Calculated properties

crystal & symmetry & system & method & remark & result & measured \\
\hline
Ta$_{5}$V$_{4}$Co & P4/mmm & - & DFT (PBEsol) & - & volume per atom 15 Å3/atom & - \\
ordered SnSi$_{2.5}$Ge$_{0.5}$C$_{3}$ & R3m & - & SevenNet-0 (machine-learned potential) & - & volume per atom 13 Å3/atom & - \\
A15 V$_{3}$Ge & Pm-3n & - & PET-OMat-S (machine-learned potential) & - & enthalpy of formation -0.3 eV/atom & formation enthalpy -141.2 kJ/mol (cubic, 298 K) \\
La$_{4}$CoAg$_{2}$ & C2/m & at 8 gigapascals & DFT (PBEsol) & - & longest Co bond length in the first coordination shell 2.521 Å; relative volume variation -15.60 % & - \\
Ru7Pt & P4/mmm & - & DFT (PBEsol) & - & enthalpy of formation 0.1 eV/atom & - \\
Ta6FeP2 & P-62m & - & DFT (PBEsol) & - & DOS near E$_{F}$ (about ±0.2 eV) 0.702 states/eV per atom; arithmetic mean of the Voigt and Reuss shear moduli 103.0 GPa; Hill Young's modulus E$_{H}$ 270.1 GPa; C$_{11}$ 383.7 GPa; C$_{12}$ 171.2 GPa; C$_{13}$ 174.8 GPa & - \\
Y5Nb2O12 & C2/m & -2% biaxial strain in the (001) plane & DFT (r2SCAN) & - & longest Y bond length in the first coordination shell 2.471 Å; lattice strain perpendicular to the (001) planes 1.705 % & - \\
WMo2VO8 & P2/m & - & DFT (r2SCAN) & - & lattice parameter a 4.845 Å; cell parameter along the b axis 2.732 Å; cell length c 9.678 Å; mass density 7.188 g cm⁻³; average nearest-neighbor distance 1.945 Å; conventional unit cell angle β 90.37 ° & - \\
Nb$_{2}$MoAl & Pm-3m & - & MS1 & - & DOS near E$_{F}$ (about ±0.4 eV) 0.750 states/eV per atom; ΔE vs. Fm-3m order -46.01 meV/atom & - \\
Ca$_{2}$UCdO$_{6}$ & Fm-3m & - & MACE-MPA-0 (machine-learned potential) & - & lowest zone-centre optic mode frequency (negative when imaginary) -228.5 cm^-1 & - \\
C$_{4}$H$_{9}$As$_{7}$ & P2$_{1}$/m & - & rVV10 & - & volume per atom 16 Å3/atom & - \\
YAgSi & P-62m & - & rev-vdW-DF2 & - & volume per atom 20 Å3/atom & - \\
CrSi$_{2}$ & Fddd & sheared by +3.38% between the [010] and [100] axes & DFT (PBEsol) & - & total energy per atom referenced to zero strain 7.202 meV/atom; τ 5.895 GPa & - \\
PbSnS$_{2}$ & Amm2 & - & DFT (LDA) & - & electron effective mass 0.19 m0 & - \\
TiMn$_{4}$Al & F-43m & -4.5% biaxial strain parallel to (111) & DFT (PBEsol) & - & DOS near E$_{F}$ (about ±0.2 eV) 1.118 states/eV per atom; total energy per atom referenced to zero strain 63.40 meV/atom; average in-plane stress (tensile positive) -19.69 GPa & - \\
TiNi$_{4}$Al$_{5}$ & P4/mmm & - & DFT (PBEsol) & without LO-TO splitting & highest Γ-point phonon frequency 373 cm^-1 & - \\
C$_{8}$H$_{10}$N$_{2}$ & P2$_{1}$/c & at 4 gigapascals & rVV10 & - & theoretical bandgap 5.5 eV & - \\
Xe & Im-3m & at 0.5 gigapascals & G0W0+BSE & - & extinction coefficient k at 193 nm 0.000 & - \\
ZnIn$_{3}$AsTe$_{4}$ & P1 & 44% unlike-species pairs, P1 ordering & Hartree-Fock & - & theoretical bandgap 6.8 eV & - \\
LuMoN$_{2}$ & R-3m & in the ScMoN$_{2}$ lattice & vdW-DF-cx & - & DOS near E$_{F}$ (about ±0.2 eV) 0.345 states/eV per atom; avg. Fermi velocity v$_{F}$ 5.099 10⁵ m/s & - \\
ordered Zr$_{0.5}$Ti$_{1.5}$CoSi & Pm & - & PET-OMat-S (machine-learned potential) & - & lowest zone-centre optic mode frequency (negative when imaginary) 112.7 cm^-1 & - \\
VZn$_{5}$Ag$_{2}$ & I4/mmm & - & DFT (r2SCAN) & - & volume per atom 15 Å3/atom & - \\
Rh$_{3}$Co$_{13}$ & Cmm2 & +1% biaxial strain parallel to (010) & DFT (PBEsol) & - & longest Rh bond length in the first coordination shell 2.669 Å; lattice strain perpendicular to the (010) planes -0.648 % & - \\
TlRbLi$_{2}$Te$_{2}$ & P4mm & in the CsRbLi$_{2}$Te$_{2}$ lattice & hybrid DFT (HSE06) & - & theoretical E$_{g}$ (direct) 2.277 eV & - \\
Ni$_{5}$Co$_{2}$Sn & I4/mmm & at 10 gigapascals & PBEsol+DMFT & - & maximum PM-phase persistent d-shell moment 1.050 μ_B; maximum equal-time d-shell moment 1.673 μ_B; quasiparticle mass renormalization 2.296 & - \\
Mg$_{2}$Hf$_{2}$Sc & I4/mmm & in the Mg$_{2}$Hf$_{2}$Ti lattice & DFT (r2SCAN) & - & average nearest-neighbor distance 3.018 Å; average of the 12 shortest interatomic distances from the Sc site 3.122 Å & - \\
Tl$_{3}$AsS$_{3}$ & R3m & -1.6% biaxial strain parallel to (0001) & DFT (PBEsol) & without LO-TO splitting & highest Γ-point phonon frequency 344 cm^-1 & unstrained Tl3AsS3 (R3m): highest zone-centre phonon 357 cm⁻¹ (powder, 77 K, infrared absorption) \\
Pb$_{5}$CdSeTe$_{5}$ & P3m1 & - & DFT (r2SCAN) & - & enthalpy of formation -0.5 eV/atom & - \\
ordered InSb$_{2}$O$_{4}$Br$_{0.5}$Cl$_{0.5}$ & I4/mmm & - & evGW@r2SCAN & - & theoretical E$_{g}$ (direct) 2.834 eV & - \\
V$_{6}$CrRu & P4/mmm & - & DFT (r2SCAN) & - & mass density 7.372 g cm⁻³; average nearest-neighbor distance 2.553 Å; lattice parameter a 4.175 Å; cell length c 5.927 Å; average of the 8 shortest interatomic distances from the Cr site 2.546 Å & - \\
ReFe$_{5}$Ni & R3m & - & DFT (PBEsol) & - & enthalpy of formation 0.1 eV/atom & - \\
AuSn$_{2}$Bi & R-3m & - & WC & doubtful: it includes the strain energy of another functional's geometry & enthalpy of formation 0.0 eV/atom & - \\